DFT results

The neutral O vacancy (next to 2 Zr) in Ba2ZrTiO6 (Cm) (30-atom supercell, elemental reference states) was studied in DFT-PBEsol, where its formation enthalpy equals 6.64 eV.
Within DFT-PBE, the (001) surface of Sc4InN5 (I4/m) (6.8 Å film) is found to have an average nearest-neighbour interatomic distance of 2.209 Å, an extent of the slab's atomic coordinates along the surface normal of 4.590 Å and a shortest interatomic distance d_min of 2.189 Å.
WZ aluminum arsenide(11-20) (12.1-Å-thick slab) was studied in RPBE (remark: doubtful: it includes the strain energy of another functional's geometry), where its surface energy per unit area equals 0.58 J/m^2.
Within BLYP, YInGa4Al2N8 (Cm) is found to have an E_form of -0.84 eV atom⁻¹.
Within HSEsol, Al4BAs5 (R3m) is found to have a calculated E_gap of 0.91 eV.
zirconium tetrachloride (P2/c) was studied in DFT-r2SCAN, where its calculated E_gap equals 4.02 eV.
MnFe2Al (Immm) (+0.75% biaxial epitaxial strain on (100), i.e. {110} referred to the cubic parent cell) was studied in DFT-PBEsol, where its unit-cell edge length a equals 3.945 Å, its length of lattice vector b equals 3.990 Å and its c-axis length equals 5.628 Å.
Neutral antisite Sn on the Bi sublattice in SnBiSbSe4 (R3m) (28-atom supercell, elemental reference states) was studied in PET-OMat-S (machine-learned potential) (remark: doubtful: it includes the strain energy of another functional's geometry), where its formation enthalpy equals -0.05 eV.
Within DFT-PBEsol, Si at the Ga position in zinc blende gallium nitride (1/16 substitution) is found to have a calculated max. energy gap near EF of 1.787 eV and a calculated HOMO-LUMO gap of 0.000 eV. In the lab, undoped GaN (cubic, F-43m) shows a band gap of 3.23 eV (300 K).
wurtzite gallium antimonide(11-20) (P6_3mc) (6.4-Å-thick slab) was studied in PBE+D3, where its ionisation energy equals 4.84 eV. When GaSb (F-43m) is measured, the ionisation energy is 4.91 eV.
Within DFT-PBEsol, C at the N position in Ga4NPAs2 (I-4) (1/4 substitution) is found to have a substitution energy E_sub of 2.17 eV.
The (111) surface of vacancy-ordered double perovskite Rb2TiCl6 (Fm-3m) (11.8 Å film) was studied in DFT-PBEsol (remark: doubtful: it includes the strain energy of another functional's geometry), where its surface energy per unit area equals 0.13 J/m^2.
The (010) surface of TlVO3 (Pbcm) (16.4 Å film) was studied in DFT-PBEsol, where its ionisation energy equals 6.92 eV.
Within DFT-PBEsol, VWN2(100) (Imm2) (8.4-Å-thick slab) is found to have an E_vac − EF of 4.51 eV.
An atomically thin sheet of Bi2Sb4Se3Te6 (C2/m) (2-layer stack) was studied in DFT-r2SCAN, where its CBM effective mass equals 0.10 m_0.
Within HSE06@PBE, ordered GaP0.5As0.5 (Pmn2_1) is found to have a calculated E_gap of 1.69 eV. Experimentally, GaP0.5As0.5 (alloy, F-43m) has a band gap of 2.0 eV (300 K).
Within DFT-r2SCAN, Au at a substitutional site in silver (1/27 substitution) is found to have a unit-cell edge length a of 4.108 Å, a mean distance between the dopant and its 12 nearest neighbours of 2.909 Å and a relative variation of the volume per atom of 0.095 %.
Within DFT-PBEsol, a neutral native P interstitial in In4PAs2Sb (Cmmm) (32-atom supercell) is found to have a density of states within about 0.4 eV of the Fermi energy of 0.411 states/eV per atom.
Within optB86b-vdW, aluminum niobate(010) (Cmmm) (9.9-Å-thick slab) is found to have an E_vac − E_CBM of 5.81 eV.
Within DFT-PBE, alpha-cobalt(0001) (14.1-Å-thick slab) is found to have a calculated E_gap of 0.00 eV. Experimentally, bulk Co (P63/mmc) has a band gap of 0 eV (a metal, no gap).
Within MACE-MPA-0 (machine-learned potential), the (11-20) surface of NiAuCu2In2 (P3m1) (8.8 Å film) is found to have a surface energy per unit area of 0.71 J/m^2.
Sb at the Si position in willemite-II silicon nitride (with 16.7% antimony) was studied in DFT-HSE06 (remark: doubtful), where its total spin magnetic moment of the cell equals 0.037 μ_B and its highest spin moment of any atom equals 0.007 μ_B.
Li3AgMg2C4O12 (P1) was studied in r2SCAN+rVV10 (remark: doubtful), where its directionally averaged hole effective mass (harmonic mean) equals 7.359 m_0.
Within RPBE, the (11-20) surface of AlB2-type ZrB2 (P6/mmm) (7.8 Å film) is found to have an E_vac − EF of 3.56 eV. Experiment gives ZrB2 (P6/mmm) a work function of 3.69 eV (extrapolated to 0 K from linear high-temperature dependence).